Simulation summary

At the DFT-PBEsol level, cubic NaBiNb<sub>2</sub>O<sub>6</sub> (Fm-3m, no. 225) shows a density of states within about 0.2 eV of the Fermi level of 0.331 states/eV per atom.

According to r2SCAN+rVV10, tetragonal HfTa<sub>2</sub>Fe (P4/mmm, no. 123) has a density of states within about 0.2 eV of the Fermi level of 0.755 states/eV per atom, a mean Fermi velocity of 4.266 10⁵ m/s, a spin polarisation near the Fermi level of -2.44 % and a largest spin moment on one atom of 1.435 μB.

According to DFT-PBE, Y2GaSn2Sb (Amm2) has a density of states within about 0.2 eV of the Fermi level of 0.398 states/eV per atom.

In experiments on unstrained FeB (Pnma), the ordered moment is 1.1 μB (for Fe, 4 K, magnetisation). At the DFT-PBE level, β-FeB (Pnma) (+1% biaxial strain in the (001) plane) shows a density of states within about 0.2 eV of the Fermi level of 0.797 states/eV per atom, a spin polarisation near the Fermi level of -70.45 %, a largest spin moment on one atom of 1.253 μB, an energy relative to the unstrained cell of 2.351 meV/atom and a mean in-plane stress, positive in tension of 4.924 GPa.

According to DFT-r2SCAN, rock salt NbC (Fm-3m, no. 225) has a density of states within about 0.2 eV of the Fermi level of 0.355 states/eV per atom.

According to r2SCAN+rVV10, trigonal ordered GeS<sub>0.5</sub>Se<sub>1.5</sub> (P3m1, no. 156) (fixed Ti<sub>2</sub>SSe<sub>3</sub> cell) has a density of states within about 0.2 eV of the Fermi level of 0.172 states/eV per atom.

According to DFT-PBE, Hf3Ru3BiAs2 (P3) has a density of states within about 0.2 eV of the Fermi level of 0.469 states/eV per atom.

According to MS2, ZrVN2 (P-6m2) has a density of states within about 0.2 eV of the Fermi level of 0.502 states/eV per atom and a mean Fermi velocity of 3.010 10⁵ m/s.